Simulation summary

r2SCAN predicts that Ga<sub>2</sub>Co<sub>6</sub>Mn<sub>3</sub>Ge<sub>6</sub> (space group R-3m) has a largest atomic magnetic moment of 2.91 μ_B, a magnetization of 0.00 T, a magnitude of the spin polarization at the Fermi level of 0.0 % and an energetic preference for ferromagnetism over the lowest-lying alternative ordering of -85 meV per magnetic atom.
r2SCAN predicts that BiAcBa<sub>2</sub>O<sub>6</sub> (space group I4/m) has a m<sub>e</sub>* of 0.50 m_0.
HSE06 gives PdNiP<sub>4</sub> (space group P2<sub>1</sub>/c) a computed electronic band gap of 0.36 eV.
r2SCAN gives BeNiB (space group Pnma) a shear modulus of 98 GPa and a Young's modulus of 257 GPa.
r2SCAN+rVV10 predicts that NbCuTl<sub>2</sub>Se<sub>4</sub> (space group Fddd) has a heat of formation of -0.62 eV atom⁻¹.
r2SCAN gives Ga<sub>3</sub>Ni<sub>4</sub>MnLi<sub>2</sub> (space group R-3m) a largest atomic magnetic moment of 3.66 μ_B, a magnetization of 0.48 T, a magnitude of the spin polarization at the Fermi level of 1 % and an energetic preference for ferromagnetism over the lowest-lying alternative ordering of 29.9 meV per magnetic atom.
r2SCAN+U gives TiPtMn<sub>2</sub>O<sub>6</sub> (space group R3) a theoretical density of 6.86 g/cc.
r2SCAN predicts that AlCu<sub>4</sub> (space group P2<sub>1</sub>3) has a theoretical density of 7.66 g/cc, an E<sub>hull</sub> (compound itself excluded from the hull) of 36 meV per atom, a cohesive energy per atom of 3.96 eV atom⁻¹ and a N(E<sub>F</sub>) of 0.26 per eV per atom.
the Hubbard-I limit (on PBEsol, with multiplets scaled to measurement) gives Sm2O3 (space group C2/m) a f-ion valence in the Hubbard-I approximation of 3 and a Hubbard-I charge-transfer energy Δ<sub>CT</sub> (filled bands → f shell) of 4.4 eV.
r2SCAN+rVV10 gives Si<sub>2</sub>O<sub>3</sub>(OH)<sub>2</sub>·2H<sub>2</sub>O (space group Cc) a computed minimum direct energy gap of 6.22 eV.
r2SCAN+D4 gives YLiBr (space group R-3m) a magnetization M of 0.00 μB per atom.
r2SCAN predicts that NiWB<sub>2</sub> (space group Pnma) has an incompressibility of 326 GPa.
r2SCAN predicts that potassium scandium tungstate (KScW<sub>2</sub>O<sub>8</sub>) (space group P2/c) has a theoretical density of 6.04 g/cc, an E<sub>hull</sub> (compound itself excluded from the hull) of 24 meV per atom and a cohesive energy per atom of 6.30 eV atom⁻¹.
r2SCAN predicts that V<sub>4</sub>LiO<sub>5</sub> (space group I4/m) has a theoretical density of 5.19 g/cc, an E<sub>hull</sub> (compound itself excluded from the hull) of -5 meV per atom, a cohesive energy per atom of 5.83 eV atom⁻¹ and a N(E<sub>F</sub>) of 0.22 per eV per atom.
r2SCAN gives Rb2C2O4 (space group Pbam) a theoretical density of 3.35 g/cc and a cohesive energy per atom of 5.18 eV atom⁻¹.
PBE predicts that AuTmSi (space group P6<sub>3</sub>/mmc) (remark: 4f levels left out) has a computed electronic band gap of 0.00 eV.
HSE06 predicts that LuCs<sub>3</sub>Cl<sub>6</sub> (space group R-3c) has a V/N of 40.2 Å^3/atom.
derived from r2SCAN and from the RPA on formation and cohesion (on PBE's orbitals) gives tetragonal cesium azide a RPA correction to the formation energy of 0.16 eV atom⁻¹.
a Pourbaix diagram (r2SCAN, with tabulated energies of ions and oxides) gives Mo<sub>3</sub>Se<sub>4</sub> (space group P6<sub>3</sub>/m) an atomic fraction lost to dissolution or gas evolution at pH 0 and 0 V (excluding O and H) of 14 %, a PBR based on oxygen-containing solid products (pH 0, 0 V) of 0.0 and a ΔG<sub>pbx</sub> (pH 0, 0 V) of 0.40 eV atom⁻¹.
r2SCAN gives CdSbO2Cl (space group P21/c) a magnetization M of 0.00 μB per atom.
r2SCAN predicts that SnPbF<sub>6</sub> (space group R-3) has a magnetization M of 0.00 μB per atom.
r2SCAN predicts that Li3Lu4Pt4Si4 (space group P-43m) has a heat of formation of -0.93 eV atom⁻¹.
r2SCAN+U gives MnRbCs<sub>2</sub>F<sub>6</sub> (space group I4/mmm) (remark: the magnetic order is undecided) a largest atomic magnetic moment of 3.31 μ_B, a magnetization of 0.24 T and an energetic preference for ferromagnetism over the lowest-lying alternative ordering of 0.0 meV per magnetic atom.
r2SCAN gives IrCdF<sub>6</sub> (space group R-3) a heat of formation of -1.98 eV atom⁻¹.
r2SCAN+rVV10 gives Pb<sub>3</sub>Cs<sub>5</sub>F<sub>15</sub> (space group P6<sub>3</sub>mc) a V/N of 20.4 Å^3/atom.
r2SCAN gives zirconium thallium carbide MAX phase an incompressibility of 126 GPa.
r2SCAN+U predicts that NiLi<sub>2</sub>O<sub>3</sub> (space group C2/m) (ISPIN = 1) has a computed minimum direct energy gap of 1.93 eV.
r2SCAN+U gives U<sub>2</sub>Fe<sub>3</sub>Rb<sub>2</sub>O<sub>10</sub> (space group P1) a magnetization M of 0.00 μB per atom.
r2SCAN+U gives Li2Cr5O7 (space group P-1) a computed minimum direct energy gap of 0.62 eV.
PBE predicts that BeB<sub>2</sub>C<sub>2</sub> (space group Pmmn) has a theoretical density of 2.32 g/cc, an E<sub>hull</sub> (compound itself excluded from the hull) of 23 meV per atom and a cohesive energy per atom of 6.49 eV atom⁻¹.
PBE+U predicts that Mn<sub>5</sub>O<sub>8</sub> (space group R-3m) has a V/N of 11.2 Å^3/atom. When Mn5O8 (C2/m) is measured, the volume is 10.42 Å³/atom (diffraction).
PBE predicts that Mn<sub>2</sub>LiF<sub>6</sub> (space group C2/c) has a theoretical density of 3.62 g/cc and a cohesive energy per atom of 4.34 eV atom⁻¹.